1. La<sub>2</sub>Zn<sub>3</sub>Al [P6/mmm]: r²SCAN heat of formation -0.41 eV/atom
2. Li3Zn2Sn4 [P63/mmc]: r²SCAN density ρ 5.34 g/cm^3, cohesive energy (E<sub>coh</sub>) 2.58 eV/atom, total DOS at the Fermi energy 0.20 per eV per atom
3. PbPtCl<sub>6</sub> [R-3]: r2SCAN+rVV10 net magnetic moment μ 0.00 μB/atom
4. Ba<sub>6</sub>NiHgSn [Immm]: r²SCAN density ρ 5.27 g/cm^3, energy above the lowest-energy combination of other phases 91 meV per atom, cohesive energy (E<sub>coh</sub>) 2.60 eV/atom
5. ZrSiO<sub>4</sub> [R-3m]: r2SCAN+D4 calculated monolayer E<sub>g</sub>,dir − E<sub>g</sub> 0.00 eV, monolayer ionization potential 7.87 eV, work function difference ΔΦ between the two faces of a free-standing layer 0.00 eV, calculated ΔE<sub>g</sub> (free-standing 1L − bulk) 0.33 eV, net magnetic moment per unit area of a freestanding monolayer 0 μB per nm²
6. Ta<sub>5</sub>WB<sub>4</sub> [P4/m]: GGA-PBE density ρ 15.03 g/cm^3, energy above the lowest-energy combination of other phases -2 meV per atom, cohesive energy (E<sub>coh</sub>) 8.09 eV/atom, total DOS at the Fermi energy 0.26 per eV per atom
7. BaNiSiP<sub>2</sub> [I-4m2]: r²SCAN net magnetic moment μ 0.00 μB/atom
8. MnRhAs [P-62m]: r2SCAN+rVV10 mean atomic volume 14.8 Å³ per atom [measured: volume 15.02 Å³/atom (diffraction)]
9. ZrTiN<sub>2</sub>I<sub>2</sub> [Pmmn], ISPIN = 1: r2SCAN+rVV10 density ρ 5.18 g/cm^3, cohesive energy (E<sub>coh</sub>) 5.41 eV/atom
10. PtAl<sub>2</sub>O<sub>4</sub>H [R-3m]: GGA-PBE net magnetic moment μ 0.00 μB/atom
11. Cs<sub>2</sub>LiScAu<sub>6</sub> [Fm-3m]: r2SCAN+rVV10 net magnetic moment μ 0.00 μB/atom
12. Mn2RuPt [Fm-3m]: GGA-PBE net magnetic moment μ 0.00 μB/atom
13. K<sub>2</sub>Mn<sub>5</sub>S<sub>6</sub> [F222]: r²SCAN largest local moment 4.04 Bohr magnetons, μ<sub>0M</sub> 0.18 T
14. δ-TiN: isotropic Eliashberg theory in PBEsol isotropic Eliashberg T<sub>c</sub> 8.6 K [measured: superconducting temperature 4.86 K]
15. UNBr [P4/nmm]: r2SCAN+rVV10 heat of formation -1.83 eV/atom
16. BeMnO<sub>2</sub> [Pna2<sub>1</sub>]: HSE06 mean atomic volume 9.5 Å³ per atom
17. NaCuTe [P4/nmm]: r²SCAN mean atomic volume 22.5 Å³ per atom [measured: volume 22.73 Å³/atom (diffraction)]
18. NiAlGe [I4/mmm]: r²SCAN mean atomic volume 14.9 Å³ per atom
19. SrRhF<sub>7</sub> [C2/m]: r²SCAN first-stage gravimetric F<sub>2</sub> release capacity 5.9 %
20. Ba<sub>3</sub>MgTa<sub>2</sub>O<sub>9</sub> [P-3m1]: GGA-PBE density ρ 7.45 g/cm^3, energy above the lowest-energy combination of other phases -52 meV per atom, cohesive energy (E<sub>coh</sub>) 6.45 eV/atom [measured: density 7.637 g/cm³ (perovskite, theoretical density from lattice constants)]
21. LiSrNbO<sub>4</sub> [I-4]: r²SCAN net magnetic moment μ 0.00 μB/atom
22. MnCo2PtN [P4/mmm]: r²SCAN largest local moment 3.20 Bohr magnetons, μ<sub>0M</sub> 1.51 T, abs(P(E<sub>F</sub>)) 56 %, E(lowest non-FM order) − E(FM) 45 meV per magnetic atom
23. KScMo2O8 [P-3m1]: r²SCAN heat of formation -2.58 eV/atom
24. CsRbFe<sub>2</sub>Te<sub>4</sub> [P2/c]: r2SCAN+rVV10 mean atomic volume 36.2 Å³ per atom
25. Ba<sub>2</sub>LaNbO<sub>6</sub> [C2/m]: GGA-PBEsol mean atomic volume 15.8 Å³ per atom [measured: volume 15.61 Å³/atom (300 K, diffraction)]
26. CaLa<sub>2</sub>Pt<sub>3</sub>Bi<sub>4</sub> [I-42d]: r²SCAN net magnetic moment μ 0.00 μB/atom
27. NaRuO<sub>3</sub> [Pnma]: r2SCAN+rVV10 net magnetic moment μ 0.00 μB/atom
28. K3AgTe5 [P2/m]: HSE06 calculated E<sub>gap</sub> 0.00 eV
29. PaSiO4 [I41/amd]: HSE06 calculated E<sub>gap</sub> 2.38 eV
30. NbNiAs<sub>2</sub> [Pnma]: r²SCAN heat of formation -0.38 eV/atom
31. V<sub>2</sub>Mn<sub>2</sub>AlC<sub>3</sub> [P6<sub>3</sub>/mmc]: GGA-PBEsol net magnetic moment μ 0.00 μB/atom
32. Th<sub>2</sub>CoNi [Amm2]: r²SCAN mean atomic volume 21.1 Å³ per atom